First-principles data

Calculations on Hg5Zn3S7Se (space group P3m1) (-1.5% biaxial strain in the (11-20) plane) with GGA-PBE yield a cell volume per atom of 24 A^3/atom.
In the lab, MoNiBa2O6 (Fm-3m) shows an ordered moment of 2.04 μB (for Ni, neutron powder diffraction). With LAK, we obtain for double perovskite MoNiBa2O6 a maximum spin magnetic moment on a single atom of 1.722 Bohr magnetons.
With GGA-PBEsol, we obtain for Al2Ga2InScN6 (space group No. 8) ((100) biaxial strain, ε = -0.5%) a cell volume per atom of 12 A^3/atom.
With HSE06, we obtain for Ge5Se2Te3 (space group R-3m) (at 0.5 GPa) a calculated band-gap energy of 0.4 eV.
With GGA-PBE, we obtain for ordered ZnSn0.5Ge0.5N2 (space group No. 7) (remark: doubtful: the differences between the cells may be largely numerical noise or rounding) a conduction-band effective mass of 0.09 m_e.
In experiments on unstrained InSb (F-43m), the volume is 33.98 Å³/atom (diffraction). Calculations on InSb (under uniaxial strain of -1.6% in the [111] direction) with LDA yield a cell volume per atom of 34 A^3/atom.
Calculations on Ga2Sc2Li (space group No. 127) ((100) biaxial strain, ε = +2.4%) with WC (remark: doubtful: the k-mesh, or the interpolation on it, may be too coarse) yield a density of electronic states g(E) within roughly 0.2 eV on either side of the Fermi level of 0.782 states/eV per atom.
As measured, unstrained WS2 (P63/mmc) has a volume of 17.68 Å³/atom (diffraction). With PBE+D3(BJ), we obtain for WS2 (space group No. 194) (under uniaxial strain of +3% in the [1-100] direction) a cell volume per atom of 18 A^3/atom.